Calculated properties

Q: What does Stillinger-Weber (force field) give for ordered Cd0.4Zn0.6Te (I-4m2)?
A: The lowest zone-centre optic mode frequency (negative when imaginary) is 37.93 1/cm.

Task: estimate the hybrid DFT (HSE06) result for γ-TeO2 (P212121) (+2% uniaxial strain along [001]).
Answer: theoretical band gap Eg 4.29 eV
Experiment gives unstrained TeO2 (P41212) a band gap of 3.58 eV (powder, 295 K, diffuse reflectance).

Task: estimate the DFT-PBEsol result for MgCd2Zn3Te6 (Cm).
Answer: atomic volume 30.9 Å³/atom

Task: estimate the MACE-MPA-0 (machine-learned potential) result for Mn2Fe3Pt3 (R3m).
Answer: arithmetic mean of the Voigt and Reuss shear moduli 60.24 GPa, Young's modulus E in the Hill approximation 157.1 GPa, ν_VRH 0.304, isotropic aggregate VP 4.066 km/s, isotropic aggregate VS 2.157 km/s and θD from the mean sound velocity 299.0 K

Q: What does DFT-PBEsol give for Na3CrBr6 (P-31c)?
A: The me* is 4.42 m₀.

Q: What does rVV10 give for C20H28Cl2O4 (P2_1/c) (remark: without LO-TO splitting)?
A: The highest Γ-point phonon frequency is 3134 1/cm.

Q: What does MACE-MPA-0 (machine-learned potential) give for ordered Ti4Mo0.5W0.5Ir3 (I4/mmm)?
A: The bulk modulus B is 198 GPa.

Task: estimate the DFT-PBEsol result for Au2CuSbO4 (P1).
Answer: density 9.098 g/cm3, mean nearest-neighbour (NN) spacing 1.966 Å, lattice parameter along the a axis 4.495 Å, lattice parameter b 5.643 Å and average distance from the Sb site to its 4 nearest neighbors 1.982 Å

Q: What does DFT-PBEsol give for ordered MgAs0.5P3.5 (P1) (uniaxial [001] strain of -3%)?
A: The theoretical band gap Eg is 0.16 eV.

Task: estimate the PET-OMat-S (machine-learned potential) result for Fe4PtNi (P6/mmm) (biaxially strained by +1% in the (0001) plane).
Answer: energy relative to the unstrained structure 4.115 meV per atom and average in-plane stress (tensile positive) 4.781 GPa

Task: estimate the rMS-RPBEl result for FeCoPtPd (Pmmm) (on the lattice of FeCoPtNi).
Answer: total magnetic moment per atom 1.37 μ_B/atom

Q: What does PET-OMat-S (machine-learned potential) give for Rh2Pt3 (R-3m) (remark: without LO-TO splitting)?
A: The highest Γ-point phonon frequency is 229 1/cm.

Q: What does DFT-PBEsol give for Cd4MgHgBe2Te8 (Imm2) (+1.2% shear strain between [001] and [010])?
A: The me* is 0.09 m₀.

Task: estimate the HSE06+D3 result for germanium tetrahydride (GeH4) (I-43m).
Answer: theoretical band gap Eg 7.60 eV

Task: estimate the GW (G₀W₀@PBE) result for ordered Sn0.25Ge0.75Se0.75Te0.25 (Pm) ([010], [100] shear strain component = +1.12%).
Answer: theoretical band gap Eg 0.79 eV

Task: estimate the HSE06+D3(BJ) result for C15H7Cl2N4O2 (P2_1/c) (at 0.5 GPa) (remark: doubtful: the cell isn't fully relaxed).
Answer: me* 1.29 m₀